crystal & space group & case & lab value & method & result \\
\hline
TiMoN (titanium molybdenum nitride) & Imma, no. 74 & - & - & PBE & ρ$_{calc}$ 7.196 g/cm³; avg. NN distance r$_{NN}$ 2.044 Å \\
ordered Mg$_{0.75}$Zn$_{0.25}$O & R-3m, no. 166 & - & - & AM05 & structural energy difference relative to the R3m form -61.66 meV/atom \\
ordered Hf$_{0.5}$Zr$_{0.5}$Se$_{2}$ & P-3m1, no. 164 & -1% biaxial strain in the (0001) plane & - & r2SCAN & calculated bandgap energy 0.34 eV \\
GaSc2BN4 & Pmm2 & - & - & rev-vdW-DF2 & volume per atom 14.0 Å3/atom \\
WMo$_{6}$C$_{7}$ (tungsten molybdenum carbide) & P-6m2, no. 187 & - & - & MACE-MPA-0 (machine-learned potential) & volume per atom 10.3 Å3/atom \\
Ta-Mo-W-Co compound Ta$_{4}$MoWCo$_{2}$ & P4/mmm, no. 123 & - & - & PBEsol & average DOS within approximately ±0.2 eV of the Fermi level 0.690 states/eV per atom; near-E$_{F}$ spin polarization 38.04 %; maximum local spin moment 0.954 μ_B \\
Mn2NiO3 & P-3m1 & - & - & HSEsol & magnetic moment per atom 0.00 μB per atom \\
Y$_{2}$PdInGe$_{4}$ (yttrium palladium indium germanide) & P4/mmm, no. 123 & - & - & PET-OMAD-S (machine-learned potential) & formation energy from the elements -0.57 eV/atom \\
Ti-Mo-Pt-Co compound TiMoPt$_{3}$Co$_{3}$ & P-4m2, no. 115 & - & - & LDA & magnetic moment per atom 0.11 μB per atom \\
NbMoN$_{2}$ (niobium molybdenum nitride) & P-3m1, no. 164 & at 5 GPa & - & SCAN & volume per atom 10.2 Å3/atom \\
LiInHf$_{2}$O$_{6}$ (lithium indium hafnium oxide) & R3, no. 146 & - & - & SevenNet-0 (machine-learned potential) & lowest optical-branch frequency at the BZ center (negative for an imaginary mode) 100.3 cm-1 \\
Ta & Im-3m, no. 229 & - & C44 = 82.47 GPa (bcc, single crystal, 298 K, adiabatic), Poisson's ratio = 0.35 (bcc, soft annealed), longitudinal speed of sound = 4.16 km/s (polycrystal), transverse speed of sound = 2.066 km/s (cubic, 0 K), Debye temperature = 228 K (Bloch-Grüneisen fit to resistivity) & r2SCAN & C44 74.28 GPa; Voigt-Reuss-Hill Poisson ratio ν$_{VRH}$ 0.357; polycrystalline longitudinal sound velocity 4.160 km s⁻¹; S-wave velocity of the polycrystalline material 1.962 km s⁻¹; θ$_{D}$^el 250.4 K \\
MgZn$_{2}$Te$_{3}$ (magnesium zinc telluride) & Imm2, no. 44 & +3% biaxial strain in the (001) plane & - & HSE06+D3(BJ)-ATM & calculated bandgap energy 2.24 eV \\
BaSrRu$_{2}$O$_{6}$ (barium strontium ruthenium oxide) & Imm2, no. 44 & - & - & PBE & lattice constant a 5.663 Å; unit-cell edge length b 7.997 Å; c 5.704 Å; ρ$_{calc}$ 6.726 g/cm³; avg. NN distance r$_{NN}$ 2.132 Å; shortest center-to-vertex distance in the Sr coordination polyhedron 2.554 Å \\
LuLaTe6 & - & sheet & - & PBEsol & average DOS within approximately ±0.2 eV of the Fermi level 0.249 states/eV per atom \\
Cu-Sn compound CuSn & P6/mmm, no. 191 & +1.2% biaxial strain in the (0001) plane & unstrained CuSn (P63/mmc): volume = 19.33 Å³/atom (diffraction) & SevenNet-0 (machine-learned potential) & volume per atom 19.7 Å3/atom \\